DFT results

Task: estimate the DFT-PBEsol result for CaBi2ZrO6 [R-3] (remark: without LO-TO splitting).
Answer: highest zone-center phonon frequency 649 cm-1

Q: What does DFT-PBEsol give for AgBC4P4 [P-43m]?
A: The Poisson's ratio (Hill average) is 0.486, the longitudinal speed of sound in a polycrystal is 4.394 km/s, the transverse speed of sound in a polycrystal is 0.720 km/s and the elastic Debye temperature is 82.00 K.

Task: estimate the PET-MAD-S 1.6 (machine-learned potential) result for NaLiS [P4_2/mmc].
Answer: shear modulus (Hill average) 15.57 GPa, Young's modulus (Hill average) 40.75 GPa, elastic constant C11 64.66 GPa, elastic constant C12 22.69 GPa, elastic constant C13 19.27 GPa and elastic constant C33 67.33 GPa

Q: What does DFT (LDA) give for Cu2AgZn [P4/mmm] (constrained to the Pd2AgZn lattice) (remark: without LO-TO splitting)?
A: The highest zone-center phonon frequency is 202 cm-1.

Q: What does DFT-PBEsol give for ordered Ba0.75Ca0.25Te [Cmmm]?
A: The formation energy is -1.7 eV/atom.

Q: What does DFT-HSE06 give for TiMoS3Te [P3m1]?
A: The theoretical band gap is 0.0 eV.

Task: estimate the PET-OMat-S (machine-learned potential) result for AlInSSe2 [Cc].
Answer: bulk modulus 22 GPa

Task: estimate the DFT-HSE06 result for B3AlN3As [Cm].
Answer: shear modulus (Hill average) 182.0 GPa, Young's modulus (Hill average) 436.3 GPa, Poisson's ratio (Hill average) 0.199, Vickers hardness (empirical estimate) 27.48 GPa, longitudinal speed of sound in a polycrystal 10.73 km/s and transverse speed of sound in a polycrystal 6.584 km/s

Q: What does DFT-PBEsol give for RbAlBr6 [P1] (remark: doubtful)?
A: The mean electron effective mass is 1.93 m_e.

Q: What does DFT-PBEsol give for TiNbWN3 [P-6]?
A: The bulk modulus is 349 GPa.

Task: estimate the SevenNet-l3i5 (machine-learned potential) result for Ti3Ir2CoAl3 [P-62m].
Answer: lowest optical phonon at the zone centre (negative if imaginary) 69.40 cm⁻¹

Q: What does DFT-HSE06 give for Y5Pb2O12 [C2/m] (on the lattice of Y5Ge2O12)?
A: The theoretical band gap is 0.0 eV.

Q: What does DFT-r2SCAN give for ordered Sc0.75Ga0.25N [Cmmm] (-1.5% (010) biaxial strain)?
A: The longest distance from Ga to its first shell of neighbours is 2.338 Å and the strain normal to the (010) plane is 1.426 %.

Task: estimate the r²SCAN+D3(BJ) result for KAgF2 [P6_3/mmc] (+3% (11-20) biaxial strain).
Answer: energy relative to the unstrained cell 5.233 meV/atom and mean in-plane stress, positive in tension 1.814 GPa

Q: What does DFT-PBEsol give for LiIrS2 [R-3m] (remark: without LO-TO splitting)?
A: The highest zone-center phonon frequency is 339 cm-1.

Q: What does DFT-HSE06 give for TiPtSi [F-43m]?
A: The theoretical smallest direct gap is 2.627 eV.

Task: estimate the DFT-r2SCAN result for Y2ScInN4 [Pmm2] (-1.2% uniaxial strain along [001]).
Answer: volume 13 Å³/atom

Task: estimate the WC result for Zr2RuIn [P4/mmm] (at a pressure of 8 GPa).
Answer: density of states within about 0.2 eV of the Fermi level 0.777 states/eV per atom and mean Fermi velocity 2.733 10⁵ m/s

Task: estimate the DFT-r2SCAN result for TlCdPCl6 [P312].
Answer: volume 29 Å³/atom

Task: estimate the DFT-r2SCAN result for In4BNP4 [R3m].
Answer: density 4.863 g/cm³, mean distance to the nearest neighbour 2.270 Å, lattice constant a 3.862 Å, lattice constant c 48.22 Å and mean distance from the In site to its first shell of neighbours 2.422 Å

Task: estimate the PET-OMat-S (machine-learned potential) result for LiHgBiF6 [P3] (uniaxial strain ε = +1% along [0001]).
Answer: volume 13 Å³/atom

Experimentally, ZnP2 (P41212) has a volume of 19.99 Å³/atom (diffraction).
Q: What does DFT (LDA) give for ZnP2 [Pna2_1]?
A: The volume is 19 Å³/atom.

Q: What does DFT-HSE06 give for Ti6As [P-31m]?
A: The density of states within about 0.2 eV of the Fermi level is 0.368 states/eV per atom, the shear modulus (Hill average) is 62.79 GPa, the Young's modulus (Hill average) is 158.1 GPa, the elastic constant C11 is 221.1 GPa, the elastic constant C12 is 65.13 GPa and the elastic constant C13 is 64.62 GPa.

Q: What does DFT-r2SCAN give for Nb3Au2 [I4/mmm] (uniaxial strain ε = +1.5% along [100])?
A: The theoretical band gap is 0.0 eV.